Simulation summary

Crystal  Space group  System  Method  Remark  Atomic volume [Å3/atom]  measured
OF$_2$  I4$_1$/amd  -  HSE06+D3  doubtful: two programs disagree under rVV10  17.3  -
IrGa$_2$  Immm  -  MS-B86bl  -  16.9  IrGa2 (Cmcm): volume = 15.32 Å³/atom (diffraction)
Pb2IrO3  Immm  -  SevenNet-0 (machine-learned potential)  -  16.0  -
YBiSe2F2  Pm  -  rVV10  -  21.2  -
MgCuIn  F$\bar{4}$3m  -  HSE06  -  20.4  -
Ti$_3$S$_2$Se$_3$Te  P3m1  -  rVV10  -  22.4  -
tetragonal YMn2GeSi  I4mm  -  AM05  -  15.6  -
wakefieldite (YVO$_4$)  -  -  PET-OMAD-S (machine-learned potential)  -  13.1  volume = 13.28 Å³/atom (diffraction)
InAl$_2$N$_3$  P$\bar{3}$m1  at a pressure of 6 GPa  GGA-PBEsol  -  9.5  -
AlRhPdZn  Imm2  -  MACE-MPA-0 (machine-learned potential)  -  14.0  -
zinc blende MgSe  -  -  SOGGA11  -  28.1  -
PtNiCuAl3  P3m1  +2.4% uniaxial strain along [1-100]  SOGGA11  -  13.8  -
MgSc2In  Cmcm  -  optB88-vdW  -  22.1  -
PdBr$_4$  I4$_1$md  -  r2SCAN+SOC  -  27.3  -
CuAl$_2$  P2$_1$/m  -  LDA  -  13.8  CuAl2 (I4/mcm): volume = 14.96 Å³/atom (diffraction)
chalcopyrite CdSnAs$_2$  -  +3% axial strain in the [110] direction  r²SCAN  -  28.7  -
TiTe$_2$Se  P2$_1$/m  -  rVV10  -  25.9  -
NaLiZnS$_2$  P3m1  -  HSE06  -  18.4  -
BaPtTlSn$_2$  Imm2  -  vdW-DF3-opt1  -  27.3  -
BaCuSi$_2$  R$\bar{3}$m  -  r²SCAN  -  21.5  -
Nb2GaC MAX phase  P63/mmc  -1.5% biaxial strain in the (0001) plane  r2SCAN+D3(BJ)-ATM+SOC  -  14.1  -
BeInAlSe$_4$  I$\bar{4}$  -  r²SCAN  -  24.3  -
InBr  Cmcm  -  PET-OMat-S (machine-learned potential)  -  34.1  volume = 32.67 Å³/atom (diffraction)
V$_4$CrFe  P4/mmm  -  GGA-PBEsol  -  12.0  -
BaMg$_2$O$_3$  Immm  -0.75% (010) biaxial strain  rigid-ion Morse (force field)  -  13.2  -
Hf$_3$TiN$_4$  P4/mmm  -  SCAN  -  11.0  -
Mg$_3$Ni$_2$Cu  Cmmm  -  r²SCAN  -  14.2  -
InGaAlAs3  P3m1  -1.5% uniaxial strain along [0001]  GFN1-xTB (tight binding)  -  23.7  -
InGa$_2$As$_2$Sb  P3m1  -  SCAN  -  26.6  -
LaCoAl$_5$  P4/mmm  at a pressure of 1.5 GPa  r2SCAN+rVV10  -  18.0  -
KAl2NbO6  R3  -  GGA-PBEsol  -  10.5  -
CaWO$_4$  I4$_1$/amd  -  r²SCAN  -  15.2  CaWO4 (I41/a): volume = 13.04 Å³/atom (298 K, diffraction)